DFT results

Formula, Space group, Case, Method, Remark, Result, measured
HfGeO4, I41/a, -1% uniaxial strain along [100], GGA-PBE, -, E(ε) − E(0) 1.092 meV/atom; longitudinal stress in uniaxial tension (+) or compression (−) -3.101 GPa, -
MnFe2Si, Fm-3m, -, GGA-PBEsol, -, density 7.683 g/cm³; mean NN distance 2.391 Å; a 5.522 Å; average nearest-neighbor distance at the 8-coordinate Fe site 2.391 Å, "a = 5.663 Å (L21, 298 K)"
W6ZnSiTe6, P-6, -, PET-OMAD-S (machine-learned potential), -, formation enthalpy 0.18 eV per atom, -
Zn₄SeS₃, P4̄3m, -, Stillinger-Weber (force field), -, arithmetic mean of the Voigt and Reuss shear moduli 31.70 GPa; modulus of elasticity (Hill average) 83.96 GPa; elastic stiffness coefficient c11 113.5 GPa; elastic stiffness coefficient c12 62.85 GPa; elastic stiffness coefficient c44 36.80 GPa; Poisson's ratio (Hill) 0.325, -
V2SiGe, Pmmm, -, GGA-PBE, -, formation enthalpy -0.19 eV per atom, -
GaN, P63/mmc, -, PET-OMAD-S (machine-learned potential), -, E − EWZ 569.8 meV/atom, -
ZnCdCu2F8, Cccm, -, PBE+U, doubtful, electron effective mass 4.09 m_e, -
TiO2, Fm-3m, on the lattice of ZrO2, LDA, -, theoretical energy gap 0.83 eV, unstrained TiO2 (phase not stated): band gap = 3.0 eV (298 K)
GaP, R3̄m, -, HSE06@PBE, -, theoretical energy gap 1.47 eV, "GaP (phase not stated): band gap = 2.34 eV (77 K, indirect)"
AlB2-type VB₂, -, -, PET-MAD-S 1.6 (machine-learned potential), -, elastic stiffness coefficient c44 215.6 GPa; Poisson's ratio (Hill) 0.128; aggregate compressional wave velocity VP 10.39 km s⁻¹; vt (polycrystal) 6.785 km s⁻¹; Debye temperature derived from elastic moduli 1120 K, "Debye temperature = 810 K (calorimetric, low temperature, acoustic modes only convention, low-temperature heat capacity)"
RuCoNiAl, F-43m, -, GGA-PBEsol, -, bulk modulus K 217 GPa, -
HfZrGe₂O₈, C2/m, +0.5% uniaxial strain along [010], GGA-PBE, -, cell volume per atom 11.4 Å³/atom, -
NaScZn₄P₄, P2/m, -, HSE, -, theoretical energy gap 0.66 eV, -
Cu₂CdGeTe₄, I4̄, -, GGA-PBE, -, formation enthalpy -0.17 eV per atom, -
IrRhCo₂, Cm, +2% uniaxial strain along [010], PET-OMat-S (machine-learned potential), -, E(ε) − E(0) 4.493 meV/atom; longitudinal stress in uniaxial tension (+) or compression (−) 5.658 GPa, -
Pb₂SnTiO₆, P4mm, -, AM05, -, directional harmonic mean hole mass ⟨1/mh*⟩⁻¹ 0.598 m_e, -
SnO₂, P4₂/nmc, -, PET-MAD-S 1.6+D3(BJ) (machine-learned potential), -, cell volume per atom 11.3 Å³/atom, SnO2 (P42/mnm): volume = 11.92 Å³/atom (diffraction)
Li₂ZnCdP₂, P4̄m2, "+2% uniaxial strain along [100], other dimensions held", GGA-PBE, -, E(ε) − E(0) 2.321 meV/atom; longitudinal stress in uniaxial tension (+) or compression (−) 2.188 GPa, -
ZnCd₅Te₆, P31m, +1% biaxial strain in the (0001) plane, PET-MAD-S 1.6 (machine-learned potential), -, cell volume per atom 34.4 Å³/atom, -
PdSe₂, Pa3̄, +1.5% biaxial strain in the (001) plane, rVV10, -, cell volume per atom 21.4 Å³/atom, unstrained PdSe2 (Pbca): volume = 21.20 Å³/atom (diffraction)
CdHg3S2Se2, P3m1, -, Stillinger-Weber (force field), -, bulk modulus K 59 GPa, -
YScGaN₃, Imm2, "+3% biaxial strain in the (001) plane, other dimensions held", GGA-PBEsol, -, directional harmonic mean hole mass ⟨1/mh*⟩⁻¹ 0.432 m_e; E(ε) − E(0) 28.08 meV/atom; mean in-plane stress σ∥ (positive = tensile) 12.11 GPa, -
Li₂MnCl₄, Fmmm, "+3% biaxial strain in the (001) plane, other dimensions held", GGA-PBEsol, -, max. atomic spin moment ms 4.562 μ_B, -
LiLaIn6, P4/mmm, -, r²SCAN, -, density of states within about 0.2 eV of the Fermi energy 0.475 states/eV per atom, -